Computed values

Task: estimate the rVV10 result for NiSe2 (nickel diselenide) (space group R-3m).
Answer: D_calc 5.767 g/cm^3, avg. NN distance rNN 2.433 angstrom, cell parameter a 3.633 angstrom and Se-site bond length averaged over the 3 nearest neighbours 2.433 angstrom
In experiments on NiSe2 (pyrite, Pa-3), the density is 6.72 g/cm³ (powder, 298 K, pycnometry).

Q: What does DFT-LDA give for TaO2 (tantalum dioxide) (space group Fmm2)?
A: The mean atomic volume is 11.9 Å³/atom.
Experimentally, TaO2 (I41/a) has a volume of 11.31 Å³/atom (diffraction).

Task: estimate the DFT (r2SCAN) result for AlFe6Ge (space group P-6m2) (spin-polarized, FM).
Answer: density of electronic states g(E) within roughly 0.2 eV on either side of the Fermi level 0.525 states/eV per atom, spin polarization near the Fermi level -28.68 % and maximum atom-resolved spin moment 2.637 μ_B

Task: estimate the hybrid DFT (HSE06) result for Li2MoF6 (space group P312) (-0.5% biaxial strain in the (0001) plane).
Answer: calculated E_gap 0.00 eV

Task: estimate the DFT (r2SCAN) result for Cd4SeTe3 (space group P3m1) (using the Cd4STe3 cell parameters).
Answer: B0 48 GPa

Task: estimate the rMGGAC result for CH4N2Se (space group P-421m).
Answer: calculated direct band gap 4.301 eV

Q: What does vdW-DF2 give for MnNa2I6 (space group Fm-3m) (remark: doubtful: it includes the strain energy of another functional's geometry)?
A: The E_f is -1.04 eV/atom.

Q: What does PBEsol+DMFT give for Mo5Nb (space group P-3m1)?
A: The long-time d-shell moment in the paramagnet (maximum over sites) is 0.058 μ_B, the maximum equal-time d-shell moment is 1.756 μ_B and the quasi-particle mass in units of the bare band mass is 1.097.

Q: What does DFT (PBEsol) give for RuCo2Ti3Si3 (space group Amm2)?
A: The calculated E_gap is 0.00 eV.

Q: What does DFT (r2SCAN) give for Ac2SeTeBr2 (space group P-3m1) (remark: doubtful: the cell is unstable against strain in DFT)?
A: The C11 is 55.77 GPa, the C12 is 98.88 GPa, the C13 is 22.46 GPa, the C33 is 59.03 GPa and the C44 is 14.63 GPa.

Task: estimate the rigid-ion Morse (force field) result for Ba2Si3O8 (dibarium trisilicate) (space group P21) (under biaxial strain of +0.75% in the (001) plane).
Answer: strain energy 0.366 meV/atom and mean in-plane stress σ∥ (positive = tensile) 0.495 GPa

Q: What does GLLB-SC give for MoV2O8 (space group Cmm2)?
A: The calculated direct band gap is 2.634 eV.

Task: estimate the MACE-MPA-0 (machine-learned potential) result for Pt2UP2 (space group P4/nmm) (remark: without LO-TO splitting).
Answer: highest phonon wavenumber at q = 0 (without LO–TO splitting) 318 cm-1

Q: What does DFT (r2SCAN) give for Cu4Ge2Se3S3 (space group Pm)?
A: The mean atomic volume is 21.4 Å³/atom.

Q: What does CHGNet 0.3.0 (machine-learned potential) give for Bi2RuFeO6 (space group P4/mmm) (at 5 GPa)?
A: The mean atomic volume is 12.2 Å³/atom.

Q: What does HSE06+D3 give for C14H24Si2 (space group C2/m)?
A: The mean atomic volume is 9.8 Å³/atom.
Experiment gives C14H24Si2 (C2/m) a volume of 10.27 Å³/atom (173 K, diffraction).

Task: estimate the PET-OMat-S (machine-learned potential) result for GeSe2 (germanium diselenide) (space group I-42d).
Answer: mean atomic volume 29.9 Å³/atom

Task: estimate the PBEsol+D3(BJ) result for BSb (boron antimonide) (space group P42/mnm) (applied [110]–[001] shear of +3.6%).
Answer: hole conductivity effective mass (directional harmonic mean) 0.296 m_e, strain energy 5.437 meV/atom and τ 2.624 GPa

Q: What does DFT (PBEsol) give for AlFe2Ti (space group P4/mmm) (under biaxial strain of -0.75% in the (100) plane)?
A: The density of electronic states g(E) within roughly 0.2 eV on either side of the Fermi level is 1.129 states/eV per atom, the Fermi velocity averaged over the Fermi surface is 1.957 10⁵ m/s, the spin polarization near the Fermi level is -47.26 %, the maximum atom-resolved spin moment is 0.341 μ_B, the strain energy is 1.545 meV/atom and the mean in-plane stress σ∥ (positive = tensile) is -2.807 GPa.

Q: What does DFT (PBEsol) give for perovskite-type Mn4C (uniaxial strain ε = +2.4% along [001]) (remark: doubtful)?
A: The density of electronic states g(E) within roughly 0.2 eV on either side of the Fermi level is 0.812 states/eV per atom, the maximum atom-resolved spin moment is 3.194 μ_B, the μ_orb of the most magnetic element is 0.021 μ_B, the strain energy is 8.829 meV/atom and the stress along the uniaxial loading direction (positive for tension) is 11.21 GPa.

Q: What does hybrid DFT (HSE06) give for Bi4Sc5S (space group I4/mmm)?
A: The E_f is -1.03 eV/atom.

Q: What does DFT-LDA give for Hg2CdMgSe4 (space group R3m) (R3m chemical order, 10% hetero-pairs)?
A: The calculated E_gap is 0.00 eV.

Task: estimate the DFT (r2SCAN) result for Np (neptunium) (space group Im-3m).
Answer: cell parameter a 3.249 angstrom, D_calc 22.96 g/cm^3 and avg. NN distance rNN 2.813 angstrom
As measured, Np (α, Pnma) has a density of 20.25 g/cm³ (298 K, direct measurement).

Task: estimate the DFT (PBEsol) result for TlCr (space group Fd-3m).
Answer: mean atomic volume 20.1 Å³/atom

Q: What does DFT (r2SCAN) give for Ir3Co (space group I4/mmm)?
A: The density of electronic states g(E) within roughly 0.2 eV on either side of the Fermi level is 0.747 states/eV per atom, the Fermi velocity averaged over the Fermi surface is 4.827 10⁵ m/s, the spin polarization near the Fermi level is -16.35 % and the maximum atom-resolved spin moment is 2.064 μ_B.

Q: What does r2SCAN-L give for PbV2BaO6 (space group P4/mmm)?
A: The calculated E_gap is 0.00 eV.

Task: estimate the DFT (PBEsol) result for Sc4GeSe3 (space group P2/c) (ε_biax = -3% in the (001) plane, all other strains zero).
Answer: density of electronic states g(E) within roughly 0.4 eV on either side of the Fermi level 0.376 states/eV per atom, strain energy 24.08 meV/atom and mean in-plane stress σ∥ (positive = tensile) -6.687 GPa

Q: What does GW (G0W0 from HSE06) give for Ge2Sb4SeTe7 (space group Pm) (applied [010]–[001] shear of +1.12%) (remark: doubtful)?
A: The calculated direct band gap is 0.487 eV.

Task: estimate the HSE06+D3 result for C2N2Te2 (space group P212121).
Answer: calculated direct band gap 3.226 eV

Task: estimate the r2SCAN+D3(BJ) result for carbon tetrafluoride phase II (pressurized to 8 GPa).
Answer: effective mass of electrons 0.65 m_e

Q: What does DFT (r2SCAN) give for ZrW3 (space group Immm)?
A: The D_calc is 15.55 g/cm^3, the avg. NN distance rNN is 2.762 angstrom, the cell parameter a is 3.227 angstrom, the length of lattice vector b is 4.594 angstrom, the c is 9.259 angstrom and the Zr-site bond length averaged over the 14 nearest neighbours is 3.004 angstrom.

Q: What does DFT (r2SCAN) give for double perovskite Ba2FeMoO6 (space group Fm-3m) (-1.6% biaxial strain in the (110) plane)?
A: The calculated E_gap is 0.00 eV.